Calculated properties

r2SCAN+D3(BJ) gives Ag₂Cl₆Te (R3̄) (R3̄ ordered phase, 33% dissimilar pairs) (remark: doubtful: a label or description may not fit the structure that was computed) a calculated band gap of 2.06 eV.

PBEsol+DMFT gives CrSb₂Ti₆ (Amm2) (uniaxially strained by -2% along [001]) a calculated band gap of 0.00 eV.

rev-vdW-DF2 gives α-SeSn (Pnma) a calculated band gap of 0.52 eV. In the lab, it shows a band gap of 0.9 eV (orthorhombic GeS type).

r2SCAN+rVV10 gives Nb3VAu2 (Pm) a calculated band gap of 0.00 eV.